Computed values

* ordered Ge0.5Si0.5O2 (#20), [010]–[100] shear strain: +2.4%: DFT (PBE) (remark: doubtful) shortest distance from Ge to its first shell of neighbours 1.768 Å, longest distance from Ge to its first shell of neighbours 1.771 Å
* ordered AlIn0.5Ga0.5O3 (#164): SevenNet-l3i5 (machine-learned potential) lowest optical phonon at the zone centre (negative if imaginary) 94.90 cm⁻¹
* InAlO3 (#155): DFT (PBEsol) calculated band gap 2.50 eV
* Zn3SSeTe (#44): TPSS mean electron mass 0.12 electron masses
* TiSiC2 (R3m): DFT (PBEsol) energy of formation -0.08 eV per atom
* LiAuSb (P-43m): r2SCAN+D3(BJ) volume 21.6 Å³ per atom
* HfTa3C4 (#221): DFT (PBEsol) volume 11.2 Å³ per atom
* Co2FeZn (#123): DFT (PBE) density of states within about 0.2 eV of the Fermi level 0.770 states/eV per atom, mean Fermi velocity 2.586 10⁵ m/s, spin polarisation near the Fermi level -44.68 %, largest spin moment on one atom 2.689 μB
* Sr2ScNbO6 (#123): SevenNet-0 (machine-learned potential) energy of formation -3.07 eV per atom
* Cr5B3 (I4/mcm), -3.6% uniaxial strain along [001]: DFT (PBE) density of states within about 0.4 eV of the Fermi level 0.763 states/eV per atom, energy relative to the unstrained cell 17.24 meV/atom, uniaxial stress, positive in tension -17.11 GPa
* ordered LiTa0.5Nb0.5O3 (#146): DFT (PBE) lattice constant a 5.190 Å, lattice constant c 13.96 Å, density 5.868 g/cm³, mean distance to the nearest neighbour 1.938 Å
* MgSn3O4 (#99): optB88-vdW energy of formation -1.72 eV per atom
* MgZnO2 (P-4m2), +2.4% biaxial strain in the (001) plane: GLLB-SC mean electron mass 0.34 electron masses
* Zr2MoN3 (P-3m1), -0.8% uniaxial strain along [0001]: PET-OMat-S (machine-learned potential) energy relative to the unstrained cell 0.592 meV/atom, uniaxial stress, positive in tension -2.056 GPa
* InNbO2 (#166): MACE-MPA-0 (machine-learned potential) energy of formation -1.74 eV per atom
* GeSb2Se4 (#119): LAK (remark: doubtful: it includes the strain energy of another functional's geometry) energy of formation 0.00 eV per atom
* Ti4FeIr2Co (#166): DFT (PBEsol) volume 13.8 Å³ per atom
* CaFeCoP2 (#119): PET-OMat-S (machine-learned potential) elastic constant C44 81.24 GPa
* CoV2Se4 (#12), uniaxially strained by -1% along [100]: DFT (PBEsol) density of states within about 0.2 eV of the Fermi level 0.710 states/eV per atom, energy relative to the unstrained cell 0.854 meV/atom, uniaxial stress, positive in tension -1.742 GPa
* NiAs-type manganese selenide, (0001) plane strained biaxially by +3%, remaining dimensions unchanged: r2SCAN meta-GGA net moment 0.00 μB per atom
* ordered Zr0.5Ti0.5O2 (#166): PET-MAD-S 1.6 (machine-learned potential) volume 10.1 Å³ per atom
* ZrPtSe4 (#10), [001]–[010] shear strain: +2.25%: r2SCAN0 calculated smallest direct gap 1.749 eV
* ordered Sn0.5Ge1.5SiN4 (#6), uniaxially strained by -0.75% along [100]: DFT (PBE) mean transverse strain 0.197 %
* ordered In0.5Al0.5P (#115): GW (G₀W₀@PBE) calculated smallest direct gap 2.027 eV [lab value: In0.5Al0.5P (alloy, F-43m): smallest direct gap 2.61 eV (film, 6e+17 carriers per cm³, p-type cladding layer in laser structure, photoreflectance)]
* NaLiPNbS6 (#146): DFT (PBE) volume 24.5 Å³ per atom
* fluorite-type CoSi2 (Fm-3m), +1% biaxial strain in the (001) plane: SevenNet-l3i5 (machine-learned potential) lowest optical phonon at the zone centre (negative if imaginary) 281.6 cm⁻¹
* GeSiN2O (#4), (001) plane strained biaxially by +2.4%, remaining dimensions unchanged: DFT-LDA mean electron mass 0.42 electron masses
* ordered Ba0.5Sr0.5TiO3 (#123), P = 1.5 GPa: TPSS calculated smallest direct gap 2.067 eV [lab value: Ba0.5Sr0.5TiO3 (alloy, Pm-3m): smallest direct gap 3.96 eV (film, optical transmittance)]
* Sc2TlPAs2 (P-6m2): DFT (PBEsol) volume 26.7 Å³ per atom
* MoS2, sheet, on the lattice of MoSe2: DFT (PBEsol) electron affinity 4.78 eV
* wurtzite copper(I) chloride (#186), uniaxial strain ∥ [1-100]: +2%, transverse dimensions constant: HSE06 hybrid DFT calculated band gap 2.35 eV [lab value: unstrained CuCl (γ): band gap 3.4 eV (direct)]
* AgCu2Al (#216), P = 1.5 GPa: PET-OMAD-S (machine-learned potential) volume 13.3 Å³ per atom